{"compound": "rocksalt zirconium nitride", "space_group": "Fm-3m, no. 225", "system": "neutral H interstitial, simulation box of 54 atoms", "method": "RPBE", "density of states within about 0.4 eV of the Fermi level [states/eV per atom]": 0.314}
{"compound": "Fe2PtPd", "space_group": "I4/mmm", "system": "(100) surface, 5.7 Å film", "method": "r²SCAN+rVV10", "net magnetic moment [μB/atom]": 1.8}
{"compound": "zincblende zinc selenide", "space_group": "F-43m, no. 216", "system": "Au substitutional on Zn, 1 in every 16 substituted", "method": "DFT-PBE", "lattice constant a [Å]": 5.752, "mean distance from the doped site to its 4 nearest neighbours [Å]": 2.583, "change in volume per atom [%]": 0.683}
{"compound": "triclinic Hf3ZrTi2N6", "space_group": "P-1, no. 2", "system": "vanadium substitutional on Ti, 1 in every 4 substituted", "method": "DFT-r2SCAN", "substitution energy [eV]": 1.2}
{"compound": "(0001)-oriented CrSi2-type tantalum digermanide surface", "system": "11.2 Å thick layer", "method": "DFT-PBEsol", "mean distance to the nearest neighbour [Å]": 2.605, "distance between the film's outermost nuclei [Å]": 9.373, "shortest distance between two atoms [Å]": 2.552}
{"compound": "trigonal VSiC2", "space_group": "P3m1, no. 156", "system": "Ga substitutional on Si, 1 in every 9 substituted", "method": "DFT-PBE", "density of states within about 0.4 eV of the Fermi level [states/eV per atom]": 0.508, "spin polarisation near the Fermi level [%]": 22.48, "largest spin moment on one atom [μB]": 0.604}
{"compound": "hcp silver", "method": "DFT-r2SCAN", "density of states within about 0.2 eV of the Fermi level [states/eV per atom]": 0.273, "mean Fermi velocity [10⁵ m/s]": 13.70}
{"compound": "6H-zinc sulfide", "space_group": "P6_3mc, no. 186", "system": "neutral S-site vacancy (site 1 of 3), in the zinc-rich limit, using a cell of 36 atoms", "method": "DFT-PBE", "formation energy [eV]": 1.9}
{"compound": "hexagonal TaWS4", "space_group": "P-6m2, no. 187", "system": "neutral S-site vacancy (next to 3 Ta), pure-element reservoirs, 24-atom supercell", "method": "WC", "remark": "doubtful: it includes the strain energy of another functional's geometry", "formation energy [eV]": 3.2}
{"compound": "SnGe4Si", "space_group": "C2", "system": "neutral Li interstitial, 24-atom cell", "method": "DFT-PBEsol", "largest shift of a host atom [Å]": 0.227}
{"compound": "moncheite (platinum ditelluride)", "system": "(10-10) facet, 7.0 Å thick layer", "method": "DFT (LDA)", "work function [eV]": 5.1, "measured": "PtTe2 (1T, P-3m1): work function = 4.65 eV (single crystal, (001) face, ultraviolet photoelectron spectroscopy)"}
{"compound": "cubic lithium phosphate", "space_group": "P-43n, no. 218", "method": "DFT-PBEsol", "lattice constant a [Å]": 5.331}
{"compound": "(010)-oriented orthorhombic PtPd5Si3 surface", "space_group": "Amm2, no. 38", "system": "16.7 Å thick layer", "method": "DFT-PBEsol", "surface energy [J/m2]": 1.7}
{"compound": "Ge3Si", "space_group": "P3m1", "system": "Al substituting for Ge (site 6 of 9), 1 in 27", "method": "DFT (LDA)", "remark": "doubtful: it includes the strain energy of another functional's geometry", "substitution energy [eV]": 0.4}
{"compound": "trigonal InGa3Se3S", "space_group": "P3m1, no. 156", "system": "Cd substitutional on In, 1 in every 4 substituted", "method": "PBE+D3(BJ)", "substitution energy [eV]": 0.9}
{"compound": "orthorhombic Pd2SiGe", "space_group": "Pmc2_1, no. 26", "method": "DFT-r2SCAN", "lattice constant a [Å]": 3.496, "lattice constant b [Å]": 6.214, "lattice constant c [Å]": 5.698, "density [g/cm³]": 8.411, "mean distance to the nearest neighbour [Å]": 2.463, "shortest distance between two atoms [Å]": 2.428}